First-principles data

According to HSE06, Mg₂InSbN₄ (Pmn2₁) has a κL along the highest-κL direction (BTE, HSE06, 300 K) of 62.60 W/m-K. According to HSE06, ordered CdGeAs₀.₅P₁.₅ (C2) has a κL along the highest-κL direction (BTE, HSE06, 300 K) of 12.24 W/m-K. At the HSE06 level, MgGe(PO₄)₂ (C2/m) shows a κL along the highest-κL direction (BTE, HSE06, 300 K) of 9.17 W/m-K. According to HSE06, the cesium tin arsenide Cs₂SnAs₂ (Ibam) (temperature: 300) has a κL along the highest-κL direction (BTE, HSE06, 300 K) of 1.28 W/m-K, an average lattice thermal conductivity without isotope scattering at 300 K from the Boltzmann transport equation using HSE06 of 0.65 W/m-K, a 4-phonon scattering normalised by total scattering for heat-transporting modes at 300 K (phonon Boltzmann equation, HSE06 hybrid DFT) of 15.9 %, a phonon mean free path at which the normalized cumulative κL reaches 0.5 (BTE with HSE06, T = 300 K) of 6.5 nm, an a-axis lattice thermal conductivity at 300 K (BTE, HSE06) of 0.37 W/m-K and a BTE-calculated LTC along the b axis at 300 K using HSE06 of 0.29 W/m-K. According to HSE06, ordered CuInSe₀.₅S₁.₅ (C2) has a κL along the highest-κL direction (BTE, HSE06, 300 K) of 7.80 W/m-K. At the HSE06 level, monoclinic vanadium dioxide (P2₁/c) (temperature: 300) (remark: without scattering by spins) shows a κL along the highest-κL direction (BTE, HSE06, 300 K) of 7.07 W/m-K, an average lattice thermal conductivity without isotope scattering at 300 K from the Boltzmann transport equation using HSE06 of 6.24 W/m-K, an a-axis lattice thermal conductivity at 300 K (BTE, HSE06) of 7.06 W/m-K, a BTE-calculated LTC along the b axis at 300 K using HSE06 of 5.78 W/m-K and a κL along c at 300 K (HSE06, phonon BTE) of 6.13 W/m-K. In the lab, it shows a thermal conductivity of 3.5 W/(m K) (polycrystal, 99% dense, 295 K, laser flash). At the HSE06 level, the lead platinum oxide Pb₂PtO₄ (P4₂/mbc) (temperature: 300) shows a κL along the highest-κL direction (BTE, HSE06, 300 K) of 6.20 W/m-K, an average lattice thermal conductivity without isotope scattering at 300 K from the Boltzmann transport equation using HSE06 of 3.61 W/m-K, a 4-phonon scattering normalised by total scattering for heat-transporting modes at 300 K (phonon Boltzmann equation, HSE06 hybrid DFT) of 12.4 %, a phonon mean free path at which the normalized cumulative κL reaches 0.5 (BTE with HSE06, T = 300 K) of 53.8 nm, an a-axis lattice thermal conductivity at 300 K (BTE, HSE06) of 2.28 W/m-K and a BTE-calculated LTC along the b axis at 300 K using HSE06 of 2.28 W/m-K. According to HSE06, ordered ZnTe₀.₂₅S₀.₇₅ (R3m) has a κL along the highest-κL direction (BTE, HSE06, 300 K) of 11.76 W/m-K. At the HSE06 level, Li₂MgGeS₄ (I4̄) shows a κL along the highest-κL direction (BTE, HSE06, 300 K) of 12.34 W/m-K. At the HSE06 level, the yttrium zirconium oxide Y₄Zr₃O₁₂ (P1̄) shows a κL along the highest-κL direction (BTE, HSE06, 300 K) of 7.16 W/m-K. According to HSE06, the lithium magnesium tin sulfide Li₂MgSnS₄ (I4̄) has a κL along the highest-κL direction (BTE, HSE06, 300 K) of 11.05 W/m-K. According to HSE06, KPt2S3 (R-3m) has a κL along the highest-κL direction (BTE, HSE06, 300 K) of 4.24 W/m-K. According to HSE06, the strontium manganese hafnium oxide Sr₂MnHfO₆ (I4/m) (temperature: 300) (remark: without scattering by spins) has a κL along the highest-κL direction (BTE, HSE06, 300 K) of 4.28 W/m-K, an average lattice thermal conductivity without isotope scattering at 300 K from the Boltzmann transport equation using HSE06 of 3.97 W/m-K, an a-axis lattice thermal conductivity at 300 K (BTE, HSE06) of 3.80 W/m-K, a BTE-calculated LTC along the b axis at 300 K using HSE06 of 3.80 W/m-K and a κL along c at 300 K (HSE06, phonon BTE) of 4.28 W/m-K. At the HSE06 level, Ca2GeO4 (P-3m1) shows a κL along the highest-κL direction (BTE, HSE06, 300 K) of 6.57 W/m-K. According to HSE06, MgGeAs2 (I-42d) has a κL along the highest-κL direction (BTE, HSE06, 300 K) of 17.13 W/m-K. According to HSE06, the yttrium scandium oxide YSc₃O₆ (P2₁/m) has a κL along the highest-κL direction (BTE, HSE06, 300 K) of 8.73 W/m-K. According to HSE06, the magnesium gallium fluoride MgGaF₅ (C222₁) (temperature: 300) has a κL along the highest-κL direction (BTE, HSE06, 300 K) of 6.06 W/m-K, an average lattice thermal conductivity without isotope scattering at 300 K from the Boltzmann transport equation using HSE06 of 5.29 W/m-K, a 4-phonon scattering normalised by total scattering for heat-transporting modes at 300 K (phonon Boltzmann equation, HSE06 hybrid DFT) of 5.2 %, a phonon mean free path at which the normalized cumulative κL reaches 0.5 (BTE with HSE06, T = 300 K) of 31.6 nm, an a-axis lattice thermal conductivity at 300 K (BTE, HSE06) of 4.96 W/m-K and a BTE-calculated LTC along the b axis at 300 K using HSE06 of 4.81 W/m-K. At the HSE06 level, ordered AgIn₀.₅Ga₀.₅S₂ (I4̄) (temperature: 300) shows a κL along the highest-κL direction (BTE, HSE06, 300 K) of 1.39 W/m-K, an average lattice thermal conductivity without isotope scattering at 300 K from the Boltzmann transport equation using HSE06 of 1.36 W/m-K, a 4-phonon scattering normalised by total scattering for heat-transporting modes at 300 K (phonon Boltzmann equation, HSE06 hybrid DFT) of 29.7 %, a phonon mean free path at which the normalized cumulative κL reaches 0.5 (BTE with HSE06, T = 300 K) of 48.5 nm, an a-axis lattice thermal conductivity at 300 K (BTE, HSE06) of 1.39 W/m-K and a BTE-calculated LTC along the b axis at 300 K using HSE06 of 1.39 W/m-K. According to HSE06, double perovskite Ba₂ScSbO₆ has a κL along the highest-κL direction (BTE, HSE06, 300 K) of 8.33 W/m-K. At the HSE06 level, BeCdGe₂P₄ (I4̄) shows a κL along the highest-κL direction (BTE, HSE06, 300 K) of 22.62 W/m-K. At the HSE06 level, ScInO3 (R-3) shows a κL along the highest-κL direction (BTE, HSE06, 300 K) of 11.08 W/m-K and a HSE06 isotope effect P = κ_pure/κ_nat − 1 on the lattice thermal conductivity at 300 K of 0.06 %. According to HSE06, Si₃P₄ (I4̄2m) (temperature: 300) has a κL along the highest-κL direction (BTE, HSE06, 300 K) of 38.20 W/m-K, an average lattice thermal conductivity without isotope scattering at 300 K from the Boltzmann transport equation using HSE06 of 35.43 W/m-K, a 4-phonon scattering normalised by total scattering for heat-transporting modes at 300 K (phonon Boltzmann equation, HSE06 hybrid DFT) of 3.6 %, a phonon mean free path at which the normalized cumulative κL reaches 0.5 (BTE with HSE06, T = 300 K) of 156.2 nm, an a-axis lattice thermal conductivity at 300 K (BTE, HSE06) of 33.42 W/m-K and a BTE-calculated LTC along the b axis at 300 K using HSE06 of 33.42 W/m-K. At the HSE06 level, chalcopyrite CdSnP2 (I-42d) shows a κL along the highest-κL direction (BTE, HSE06, 300 K) of 20.40 W/m-K and a HSE06 isotope effect P = κ_pure/κ_nat − 1 on the lattice thermal conductivity at 300 K of 4.6 %. According to HSE06, chalcopyrite cadmium silicon arsenide (temperature: 300) has a κL along the highest-κL direction (BTE, HSE06, 300 K) of 8.71 W/m-K, an average lattice thermal conductivity without isotope scattering at 300 K from the Boltzmann transport equation using HSE06 of 8.57 W/m-K, a 4-phonon scattering normalised by total scattering for heat-transporting modes at 300 K (phonon Boltzmann equation, HSE06 hybrid DFT) of 13.0 %, a phonon mean free path at which the normalized cumulative κL reaches 0.5 (BTE with HSE06, T = 300 K) of 270.7 nm, an a-axis lattice thermal conductivity at 300 K (BTE, HSE06) of 8.71 W/m-K and a BTE-calculated LTC along the b axis at 300 K using HSE06 of 8.71 W/m-K.